Calculated properties

Si₅C₃Ge₂ (Cm, no. 8) / rev-vdW-DF2 / DOS near EF (about ±0.2 eV) 0.175 states/eV per atom
ordered CsGeCl₁.₅Br₁.₅ (P-4m2, no. 115) / PW91 / E_form -1.43 eV per atom
CrGaS₂Cl₂, two-dimensional crystal / PBEsol+U / calculated Eg 0.39 eV
InCuO (Aem2, no. 39) / GGA-PBEsol / mean atomic volume 16.5 Å³/atom
La2AgZnSb4 (P-4m2) / RPBE / mean atomic volume 27.9 Å³/atom
scandium arsenide (F-43m, no. 216) / GGA-PBEsol / theoretical density 3.613 g/cm3 / mean nearest-neighbour distance 2.616 angstrom / unit-cell parameter a 6.040 angstrom / d_min(Sc–any atom) 2.616 angstrom
beta-magnesium arsenide (P-3m1, no. 164) / vdW-DF-C09 (remark: without LO-TO splitting) / highest optical phonon frequency at Γ 292 cm-1
alpha-cesium chloride, +1.5% biaxial strain in (001), no Poisson relaxation / GW (G0W0@LDA) / calculated minimum direct band gap 7.683 eV [measured: unstrained CsCl (Pm-3m): band gap 8.3 eV]
HgZnTe2 (P63mc) / r2SCAN meta-GGA / mean atomic volume 31.9 Å³/atom
Li2CuBr3 (P-3m1) / GGA-PBEsol / E_form -1.17 eV per atom
2H-tungsten disulphide (P6₃/mmc, no. 194) / rev-vdW-DF2 / mean atomic volume 18.0 Å³/atom [measured: volume 17.68 Å³/atom (diffraction)]
silicon dioxide (P1, no. 1), (001)-plane biaxial strain: -2.4% / non-SCC DFTB (tight binding) / strain energy per atom 3.161 meV/atom / average in-plane stress (tensile positive) -1.331 GPa